DFT results

With rVV10, we obtain for Br substituting for Se in Zr3S4Se2 (P-3m1) (1 in 14) a substitution energy of -0.6 eV.
Calculations on the (11-20) face of GaTi4C2S (P-6m2, hexagonal) (6.2-Å-thick slab) with DFT-HSE06 yield a density of states within about 0.2 eV of the Fermi level of 0.291 states/eV per atom.
With r²SCAN+SOC, we obtain for a neutral Si vacancy (site 1 of 2) in La2AgSi3 (Fmmm) (24-atom cell) a density of states within about 0.4 eV of the Fermi level of 0.506 states/eV per atom.
With DFT-PBEsol, we obtain for Ti2In3Al3 (Pmmm) a volume of 18 Å³ per atom.
With DFT-PBEsol, we obtain for Zr4N5 (C2/m, monoclinic) a volume of 13 Å³ per atom.
With DFT-PBEsol, we obtain for CoPt (P21/m) a magnetic moment of 1.1 μB per atom. As measured, CoPt (P4/mmm) has a net moment of 1.2 μB/atom.
Calculations on Nb3WMo8 (Immm) with DFT-PBEsol yield a bulk modulus of 259 GPa.
Calculations on Ge6SSeTe4 (P3m1, trigonal) with rVV10 yield an elastic constant C13 of 22.04 GPa, an elastic constant C33 of 36.63 GPa, an elastic constant C44 of 20.50 GPa and a Poisson's ratio (Hill average) of 0.272.
Calculations on ZnPtMg (F-43m, cubic) with HISS (remark: doubtful) yield a density of states within about 0.4 eV of the Fermi level of 0.300 states/eV per atom.
Calculations on the (0 0 1) face of Ca8PN4 (F-43m, cubic) (10.5-Å-thick slab) with optPBE-vdW (remark: doubtful: it includes the strain energy of another functional's geometry) yield a surface energy of 0.5 J/m².
Calculations on a (311) film of Sn2Ir (around 8 angstroms thick, outermost tin swapped out for germanium) with DFT-r2SCAN yield a work function of 4.7 eV.
With DFT-PBEsol, we obtain for substitutional Co on the Ni site in GaNiIrMg (F-43m, cubic) (site fraction 1/8) a density of states within about 0.4 eV of the Fermi level of 0.373 states/eV per atom.
Calculations on Co5Ta4Sb5 (I-4, tetragonal) with HSE06+SOC yield a theoretical widest gap near the Fermi level of 1.480 eV and a theoretical gap between filled and empty levels of 1.480 eV.
Calculations on Cu2CoZr (I4/mmm, tetragonal) with DFT-r2SCAN yield an elastic constant C13 of 127.5 GPa, an elastic constant C33 of 221.3 GPa, an elastic constant C44 of 81.29 GPa, a Poisson's ratio (Hill average) of 0.368, a longitudinal speed of sound in a polycrystal of 5.129 km/s and a transverse speed of sound in a polycrystal of 2.341 km/s.
With DFT-r2SCAN, we obtain for the (0 0 1) face of CuCo6Ti5 (Immm, orthorhombic) (6.0-Å-thick slab) a work function of 4.6 eV.
With DFT-HSE06, we obtain for IrLu6O12 (R-3, rhombohedral) a volume of 13 Å³ per atom.
Calculations on substitutional Si on the Sn site (site 2 of 4) in Sn4GeS4Se6 (P3m1, trigonal) (site fraction 1/12) with HSE06+D3(BJ) yield a theoretical widest gap near the Fermi level of 0.717 eV and a theoretical gap between filled and empty levels of 0.717 eV.
With DFT-HSE06, we obtain for substitutional Te on the Se site in CoHf6Se2 (P31m, trigonal) (site fraction 1/6) a substitution energy of 0.7 eV.
Calculations on a neutral I vacancy in HPbOI (C2/m) (32-atom cell) with r²SCAN+rVV10 yield a mean outward shift of the defect site's first shell of neighbours of 0.075 Å and a largest shift of a host atom of 0.101 Å.
With DFT-PBEsol, we obtain for TiNa2O3 (C2/c, monoclinic) a theoretical smallest direct gap of 3.759 eV.
Calculations on a neutral Zr vacancy in InAg2Zr (Fm-3m, cubic) (32-atom supercell, referenced to the pure elements) with r²SCAN-L (remark: doubtful: it includes the strain energy of another functional's geometry) yield a formation energy of 0.1 eV.
Calculations on a neutral Na vacancy (site 1 of 2) in LiNa3I4 (Cmmm, orthorhombic) (32-atom supercell, referenced to the pure elements) with DFT (LDA) (remark: doubtful: it includes the strain energy of another functional's geometry) yield a formation energy of 3.6 eV.
Calculations on a (100) film of MoRu2Ni (about 8 Å thick ({11-20} on the underlying hexagonal axes), with Co for the outermost Ni) with DFT-PBEsol yield a mean distance to the nearest neighbour of 2.513 Å, a height between the outermost atoms of 6.582 Å and a distance from a replaced site to the nearest atom of the rest of the film of 2.418 Å.
Calculations on Mg2GeSe4 (Fd-3m, cubic) with DFT-r2SCAN yield a volume of 23 Å³ per atom.